Compound  Space group  Case  Theory  Remark  Result  experimental value
SnInTi6  Pmm2  superlattice with 1/1 periodicity  DFT-LDA  -  D(E) averaged from about 0.4 eV below to about 0.4 eV above EF 1.162 states/eV per atom  -
MoTaTi2GeSi  P4mm  superlattice with 1/1 periodicity  SevenNet-l3i5 (machine-learned potential)  -  C11 201.8 GPa; C12 213.6 GPa; C13 127.5 GPa; C33 261.8 GPa; C44 40.41 GPa; maximum phonon frequency at Γ (simulation cell) 376.9 cm-1  -
Ga3AsSb2  F222  -  SOGGA  doubtful: it includes the strain energy of another functional's geometry  formation energy per atom 0.00 eV atom⁻¹  -
ordered InAs0.5P0.5  P4/nmm  superlattice with 2/2 periodicity  RPA@r²SCAN  -  formation energy per atom -0.06 eV atom⁻¹  -
ordered Ti3Sn0.5Ge0.5N  Amm2  superlattice with 1/1 periodicity  SevenNet-0 (machine-learned potential)  -  Voigt–Reuss–Hill shear modulus 51.14 GPa; aggregate Young's modulus Y (VRH) 137.3 GPa; maximum phonon frequency at Γ (simulation cell) 490.5 cm-1; νH 0.342; longitudinal wave velocity of the polycrystalline aggregate 6.055 km/s; shear sound speed (polycrystalline) 2.966 km/s  -
Mg4ZnSiAl4  Pmma  superlattice with 2/2 periodicity  GGA-PBEsol  -  theoretical density 2.759 g/cm³; ⟨dNN⟩ 2.774 Å; mean Zn–neighbor distance (12 nearest neighbors) 2.965 Å; mean Si–neighbor distance (12 nearest neighbors) 2.961 Å  -
Ag2Ca  P6/mmm  -  AM05  -  D(E) averaged from about 0.4 eV below to about 0.4 eV above EF 0.401 states/eV per atom  -
rhombohedral NbKO3  R3m  -  PET-OMAD-S (machine-learned potential)  -  atomic volume 12.9 Å³/atom  NbKO3 (P4mm): volume 12.98 Å³/atom (diffraction)
TiCl2I2  Cmmm  -  rev-vdW-DF2  -  atomic volume 29.5 Å³/atom  -
Zn3GaTi2  R-3m  -  r²SCAN  -  D(E) averaged from about 0.4 eV below to about 0.4 eV above EF 0.456 states/eV per atom; spin polarization P close to the Fermi level -23.40 %; maximum spin magnetic moment on a single atom 1.059 Bohr magnetons  -
Hf2Zr2RuRh3  Amm2  1 + 1 superlattice  r²SCAN  -  mean Hf–neighbor distance (5 nearest neighbors) 2.749 Å  -
Ba2Sr2Pt2AuZn  P3m1  4 + 4 superlattice  r²SCAN  -  atomic volume 37.0 Å³/atom  -
AuPdLi  P-4m2  superlattice with 2/2 periodicity  MS0  -  D(E) averaged from about 0.4 eV below to about 0.4 eV above EF 0.412 states/eV per atom  -
SrNa2SeS  P-3m1  superlattice with 2/2 periodicity  HSE  -  theoretical band gap 3.40 eV  -
AlLaTeSe  Pm  superlattice with 1/1 periodicity  PBEsol+D3(BJ)  doubtful: it includes the strain energy of another functional's geometry  formation energy per atom -1.12 eV atom⁻¹  -
GaAgLiBa  P2/m  superlattice with 1/1 periodicity  SevenNet-l3i5 (machine-learned potential)  -  formation energy per atom -0.28 eV atom⁻¹  -